{"compound": "2H-carborundum", "method": "GGA-PBEsol", "ΔE (vs. R3m phase) [meV/atom]": 3.14}
{"compound": "ordered In2S1.5Se1.5", "space_group": "P2/m, monoclinic", "method": "PBE0@PBE", "remark": "doubtful: the step to a band edge, which was taken from another method's bands, may not hold here", "calculated band-gap energy [eV]": 1.4}
{"compound": "Hf2TiWSi8", "space_group": "C222", "method": "GGA-PBE", "formation energy from the elements [eV atom⁻¹]": -0.4}
{"compound": "K3LiVO4", "space_group": "C2/c, monoclinic", "method": "r²SCAN", "maximum atom-resolved spin moment [Bohr magnetons]": 0.890}
{"compound": "K5AgSe3", "space_group": "P-62m, hexagonal", "system": "(0001) in-plane biaxial strain of -1.5%", "method": "PBE+D3(BJ)", "calculated direct band gap [eV]": 1.298}
{"compound": "gamma-trigermanium tetranitride", "space_group": "Fd-3m, cubic", "system": "(001) in-plane biaxial strain of -1.5%", "method": "GGA-PBEsol", "remark": "without LO-TO splitting", "ω_max(Γ) [cm⁻¹]": 848, "experiment": "unstrained Ge3N4 (Fd-3m): highest zone-centre phonon 854 cm⁻¹ (polycrystal, Raman)"}
{"compound": "TiSiO4", "space_group": "Cmmm", "method": "rigid-ion Morse (force field)", "remark": "without LO-TO splitting", "ω_max(Γ) [cm⁻¹]": 953}
{"compound": "CaAl2HfO6", "space_group": "R32, rhombohedral", "method": "GGA-PBEsol", "average volume per atom [Å³ per atom]": 10}
{"compound": "platinum monogermanide (PtGe)", "space_group": "F-43m, cubic", "method": "GGA-PBE", "average volume per atom [Å³ per atom]": 22, "experiment": "PtGe (Pnma): volume 16.14 Å³/atom (diffraction)"}
{"compound": "NbAg", "space_group": "Pm-3m, cubic", "method": "GGA-PBE", "average volume per atom [Å³ per atom]": 18}
{"compound": "WGeSi2O8", "space_group": "C2/m", "system": "+1% uniaxial strain along [010]", "method": "PET-OMat-S (machine-learned potential)", "strain-induced change in total energy [meV/atom]": 1.163, "uniaxial stress (tension positive) [GPa]": 3.942}
{"compound": "NaAgTa2O6", "space_group": "R3, rhombohedral", "system": "pressure: 2 GPa", "method": "GGA-PBEsol", "calculated direct band gap [eV]": 1.945}
{"compound": "cobalt triantimonide skutterudite", "method": "PET-OMAD-S (machine-learned potential)", "longitudinal wave velocity of the polycrystalline aggregate [km s⁻¹]": 4.634, "polycrystalline transverse sound velocity [km s⁻¹]": 2.760, "elastic-constant Debye temperature T_D [K]": 321.3, "experiment": "longitudinal speed of sound 4.59 km/s (skutterudite, 298 K, 99.5% dense), transverse speed of sound 2788 m/s, Debye temperature 307 K (from the speed of sound)"}
{"compound": "Nb3WO8", "space_group": "C2/m, monoclinic", "system": "(001) in-plane biaxial strain of -2.25%", "method": "WC", "calculated band-gap energy [eV]": 0.0}
{"compound": "ScGaO3", "space_group": "Pm-3m, cubic", "method": "MACE-MPA-0 (machine-learned potential)", "elastic stiffness constant C11 [GPa]": 218.5, "elastic stiffness constant C12 [GPa]": 37.55, "elastic stiffness constant C44 [GPa]": -0.03}
{"compound": "HfSiS", "space_group": "P4/nmm, tetragonal", "system": "(001) in-plane biaxial strain of -1%", "method": "MACE-MPA-0 (machine-learned potential)", "minimum optical phonon frequency ω_min at the Γ point (imaginary modes negative) [cm⁻¹]": 97.60}
{"compound": "SiSSe", "space_group": "P3m1, trigonal", "method": "PET-OMat-S+D3(BJ) (machine-learned potential)", "bulk elastic modulus [GPa]": 46}
{"compound": "BaTiO3", "space_group": "Amm2", "method": "GGA-PBE", "ΔE (vs. Pm-3m phase) [meV/atom]": -13.99}
{"compound": "LiBS2", "space_group": "I-42d", "method": "GGA-PBEsol", "average electron effective mass [mₑ]": 0.42}
{"compound": "BaFe2PAs", "space_group": "I4mm, tetragonal", "system": "under uniaxial strain of +2.4% in the [110] direction", "method": "PET-OMat-S (machine-learned potential)", "average volume per atom [Å³ per atom]": 19}
{"compound": "ordered Sn0.5Si1.5GeC", "space_group": "Pm, monoclinic", "method": "GGA-PBEsol", "remark": "doubtful: the k-mesh, or the interpolation on it, may be too coarse", "density of states within about 0.2 eV of the Fermi energy [states/eV per atom]": 0.243}
{"compound": "ordered Si0.5Ge0.5", "space_group": "Pm, monoclinic", "system": "under uniaxial strain of -2% in the [001] direction", "method": "HSEsol", "calculated direct band gap [eV]": 0.861}
{"compound": "rhombohedral germanium(II) telluride", "method": "MACE-MPA-0 (machine-learned potential)", "remark": "without LO-TO splitting", "ω_max(Γ) [cm⁻¹]": 140, "experiment": "highest zone-centre phonon 122 cm⁻¹ (rhombohedral, A1 mode, Raman)"}
{"compound": "MoPtS4", "space_group": "P-6m2, hexagonal", "method": "PBE+D3(BJ)", "average volume per atom [Å³ per atom]": 18}